Computed values

SevenNet-0 (machine-learned potential) run on rutile ZnF2 finished: V/N = 12 Å3/atom; vs experimental value: volume = 11.55 Å³/atom (diffraction)
SevenNet-0 (machine-learned potential) run on Hf3Ta2WN6 (P-6) finished: V/N = 12 Å3/atom
MACE-MPA-0 (machine-learned potential) run on NbTiC2 (P4/mmm) finished: V/N = 11 Å3/atom
rigid-ion Morse (force field) run on ZnTiO3 (Pna21) (remark: doubtful) finished: V/N = 10 Å3/atom
DFT (PBE) run on TiVO4 (I-4m2) finished: V/N = 11 Å3/atom
DFT (PBE) run on tetragonal Fe2As (P4/nmm) finished: V/N = 13 Å3/atom; vs experimental value: volume = 13.10 Å³/atom (diffraction)
DFT (PBEsol) run on W2MoO9 (P-3m1) finished: V/N = 14 Å3/atom
DFT (PBE) run on In2GaAlAs2N2 (Pm) finished: V/N = 19 Å3/atom
SevenNet-0 (machine-learned potential) run on Sn2GeSeTe2 (P21/m) finished: V/N = 30 Å3/atom
DFT (PBE) run on SnGe2SiO8 (P-1) finished: V/N = 10 Å3/atom
DFT (PBEsol) run on Cs2SnBr3Cl3 (Fmm2) finished: V/N = 33 Å3/atom
DFT (PBE) run on ordered In0.75Al0.25P (Cm) finished: V/N = 25 Å3/atom
DFT (PBEsol) run on Ta3NbN4O4 (Cm) finished: V/N = 13 Å3/atom
MACE-MPA-0 (machine-learned potential) run on La5Sn3I (P63/mcm) finished: V/N = 33 Å3/atom; vs experimental value: volume = 31.45 Å³/atom (diffraction)
PET-MAD-S 1.6 (machine-learned potential) run on Ti3W2Si3 (P63/mcm) finished: V/N = 15 Å3/atom
SevenNet-0 (machine-learned potential) run on YNbO4 (P2/c) finished: V/N = 13 Å3/atom; vs experimental value: YNbO4 (C2/c): volume = 12.22 Å³/atom (diffraction)